Ca$_2$Ga$_2$SiO$_8$H$_2$ (I$\bar{4}$2m); DFT-r2SCAN; elastic shear modulus: 43.6 GPa; Young's modulus (Y): 114 GPa; Poisson's ratio: 0.30; ρ: 3.53 g/cc; inverse volume compressibility: 95.7 GPa; universal elastic anisotropy index: 0.05
Y2Sb2O (C2/m); r2SCAN+rVV10; elastic shear modulus: 33.8 GPa; Young's modulus (Y): 85.9 GPa; Poisson's ratio: 0.27; ρ: 5.93 g/cc; inverse volume compressibility: 58.6 GPa; universal elastic anisotropy index: 1.0
La$_4$SiTeSe$_2$ (P2/m); r2SCAN+rVV10; elastic shear modulus: 36.0 GPa; Young's modulus (Y): 91.3 GPa; Poisson's ratio: 0.27; ρ: 5.97 g/cc; inverse volume compressibility: 66.0 GPa; universal elastic anisotropy index: 1.8
cubic perovskite TiBaO$_3$; DFT-r2SCAN; elastic shear modulus: 119 GPa; Young's modulus (Y): 293 GPa; Poisson's ratio: 0.23; ρ: 6.08 g/cc; inverse volume compressibility: 181 GPa; universal elastic anisotropy index: 0.09; vs expt.: Young's modulus 120 GPa (cubic, ceramic, above Tc), density 6 g/cm³ (cubic perovskite), bulk modulus 200 GPa (cubic perovskite); TiBaO3 (P4mm): shear modulus 38 GPa (ceramic, 298 K, about 99% dense, ultrasonic), Poisson's ratio 0.31 (polycrystal)